crystal & symmetry & system & method & volume [A^3/atom] & experiment \\
\hline
HfSnSi & Fdd2, No. 43 & at 1.5 GPa & DFT-PBE & 19.2 & - \\
marcasite FeS2 & - & - & PET-OMat-S (machine-learned potential) & 13.6 & volume = 13.61 Å³/atom (diffraction) \\
Ba3Zr2SnO9 & P4/mmm, No. 123 & - & MACE-MPA-0 (machine-learned potential) & 15.2 & - \\
ordered InP0.5As0.5 & P-4m2, No. 115 & at 2 GPa & PET-OMAD-S (machine-learned potential) & 26.0 & - \\
FeCoO2 & P2/m, No. 10 & -2.25% isotropic strain within the (100) plane & DFT-PBEsol & 8.8 & - \\
ScGaTe2H2 & Pmm2, No. 25 & - & PET-MAD-S 1.6 (machine-learned potential) & 18.6 & - \\
In2SbAlN4 & I-4, No. 82 & - & DFT (r2SCAN) & 14.9 & - \\
ordered GaSe0.5S0.5 & P3m1, No. 156 & - & r2SCAN+D3(BJ) & 23.0 & - \\